Calculated properties

C₆H₈Al₂O₄ (P1̄), +2% uniaxial strain along [001]
functional: rVV10
volume: 9.9 A^3/atom

NpRu₂Si₂ (I4/mmm)
functional: r²SCAN
electronic density of states near the Fermi level (within about 0.2 eV): 0.470 states/eV per atom
electron spin polarization in an energy window around E_F: 14.78 %
maximum atom-resolved spin moment: 3.639 Bohr magnetons
experiment: ordered moment = 1.5 μB (for Np)

CaCu₂AsSb (P3m1)
functional: r²SCAN
lowest Γ-point phonon frequency excluding acoustic modes (imaginary reported as negative): 64.81 cm⁻¹

C₈H₁₀N₂O₆ (P1), -2.4% uniaxial strain along [100]
functional: r²SCAN+D3(BJ)
calculated direct band gap: 3.231 eV

TlPtSbO₆ (P312)
functional: TM
volume: 12.6 A^3/atom

VInSbF6 (P3), spins up-up-down
functional: PBEsol
maximum atom-resolved spin moment: 2.121 Bohr magnetons
energy with respect to the calculation started from parallel spins: -0.042 meV per V atom

NbRh2Zn (Fm-3m)
functional: WC
calculated band gap: 0.00 eV

ZrGeSi₂O₈ (P3)
functional: PBEsol
remark: doubtful
hole eff. mass (directional harmonic avg.): 2.542 m₀